YOF (space group Fddd) was studied in r2SCAN, where its average volume per atom equals 13 A^3/atom. Experimentally, YOF (R-3m) has a volume of 13.10 Å³/atom (diffraction). Within r2SCAN+rVV10, cubic Ac1 P1 (space group No. 225) is found to have an average volume per atom of 31 A^3/atom. Cu3CdZnIn (space group R3m) was studied in r2SCAN, where its average volume per atom equals 15 A^3/atom. Within r2SCAN, tetragonal F2 O3 Pt2 (space group No. 80) (spin polarization neglected) is found to have an average volume per atom of 15 A^3/atom. Within r2SCAN, tetragonal Ga7 V3 Zn2 (space group No. 123) is found to have an average volume per atom of 14 A^3/atom. Within LDA, melilite-type Y2Be2SiO7 is found to have an average volume per atom of 10 A^3/atom. As measured, it has a volume of 10.50 Å³/atom (diffraction). Within r2SCAN, rhombohedral Mg1 Tl1 (space group No. 166) (spin polarization neglected) is found to have an average volume per atom of 25 A^3/atom. In the lab, Mg1 Tl1 (Pm-3m) shows a volume of 23.88 Å³/atom (diffraction). Within PBE, orthorhombic Au1 Hg4 Te5 (space group No. 44) (spin polarization neglected) is found to have an average volume per atom of 35 A^3/atom. tetragonal Co1 Dy1 Ge3 (space group No. 107) was studied in r2SCAN, where its average volume per atom equals 17 A^3/atom. Within r2SCAN, monoclinic Al1 Li1 O2 (space group No. 15) is found to have an average volume per atom of 8 A^3/atom. Experiment gives Al1 Li1 O2 (P41212) a volume of 10.43 Å³/atom (345 K, diffraction). Within r2SCAN, triclinic Mg1 Na1 O4 Sb1 (space group No. 2) is found to have an average volume per atom of 13 A^3/atom. Within r2SCAN, CrB-type CaSi (space group Cmcm) is found to have an average volume per atom of 24 A^3/atom. In experiments on it, the volume is 24.22 Å³/atom (diffraction).